First-principles data

1. CaAu4Bi4 (I4/m): PET-OMat-S (machine-learned potential) elastic constant C44 3.28 GPa, Poisson's ratio (Hill average) 0.422, longitudinal speed of sound in a polycrystal 2.109 km/s, transverse speed of sound in a polycrystal 0.775 km/s, elastic Debye temperature 86.83 K
2. CsSrBi (P4/nmm), at 1 GPa: HSE06 lattice constant a 5.678 Å, lattice constant c 8.879 Å, density 4.983 g/cm³, mean distance to the nearest neighbour 3.511 Å, shortest distance from Bi to its first shell of neighbours 3.361 Å, longest distance from Bi to its first shell of neighbours 3.361 Å
3. CoRuNi4Zn2C2 (I4/mmm): HSE06 formation energy -0.01 eV per atom
4. Co2Ag2Ru (I4mm): PET-OMat-S (machine-learned potential) bulk modulus 141 GPa
5. hexagonal TiB2: BLYP computed band gap 0.00 eV [measured: band gap = 0 eV (a metal, no gap)]
6. SbPbF7 (P-1), under 4 GPa: r2SCAN+rVV10 lattice constant a 4.582 Å, lattice constant b 7.206 Å, lattice constant c 7.338 Å, density 6.811 g/cm³, mean distance to the nearest neighbour 1.976 Å, shortest distance from Sb to its first shell of neighbours 1.878 Å
7. LaIrPb2 (Cmcm): PBEsol volume 26.4 Å³ per atom
8. PdPt4Ni3 (I4/mmm): HSE06 computed band gap 0.00 eV
9. ScOBr (Pmmn): r2SCAN+D3(BJ) (remark: doubtful) hole mass (harmonic mean over directions) 1.592 m_e
10. C10H10Cl2CdN6O2 (P-1), under 2 GPa: r2SCAN+D3(BJ) (remark: without LO-TO splitting) highest zone-center phonon frequency 3548 cm⁻¹
11. Ti4NiAl5 (P4/mmm): PET-OMat-S (machine-learned potential) bulk modulus 116 GPa
12. NaTiS2 (P-3m1), under 15 GPa: r2SCAN volume 15.5 Å³ per atom [measured: NaTiS2 (R-3m) at ambient pressure: volume = 17.87 Å³/atom (diffraction)]
13. TaNbPt (Fmmm): PBEsol formation energy -0.42 eV per atom
14. PbGe14Si (P3m1), at 1 GPa: GFN1-xTB (tight binding) volume 24.7 Å³ per atom
15. WCrSi4C6 (P3m1), +1.6% (0001) biaxial strain: HSE06 net magnetic moment 0.17 μB per atom
16. TiVCSi (P-3m1), -1.6% uniaxial strain along [0001]: r2SCAN+rVV10 volume 11.9 Å³ per atom
17. Cd3ZnS2Se2 (R-3m): r2SCAN (remark: doubtful: it includes the strain energy of another functional's geometry) formation energy -0.64 eV per atom
18. MnGeS4 (C2/m): PBEsol net magnetic moment 0.48 μB per atom
19. Fe2CoNiGe8 (Immm), +1.6% equibiaxial strain in (010), other strain components zero: PBEsol mean distance to the nearest neighbour 2.305 Å, shortest distance from Ni to its first shell of neighbours 2.301 Å, longest distance from Ni to its first shell of neighbours 2.368 Å
20. NbIrAgAl (P42/mmc): SCAN (remark: doubtful: it includes the strain energy of another functional's geometry) formation energy -0.29 eV per atom
21. Y4Hf3Ti3O18 (Cm): r2SCAN computed band gap 2.97 eV
22. Ba2BiTaO6 (C2/m), +1.5% uniaxial strain along [001], other dimensions held: G0W0+BSE reflectance at 589 nm 16.89 %, refractive index at 589 nm 2.395
23. B2PAs (I-42d), under uniaxial strain of +1.6% in the [001] direction: GFN1-xTB (tight binding) volume 12.6 Å³ per atom
24. GaAlAs2 (Pmm2): r2SCAN density 4.484 g/cm³, mean distance to the nearest neighbour 2.455 Å, lattice constant a 4.014 Å, lattice constant b 4.014 Å, lattice constant c 17.00 Å, mean distance from the As site to its 4 nearest neighbours 2.457 Å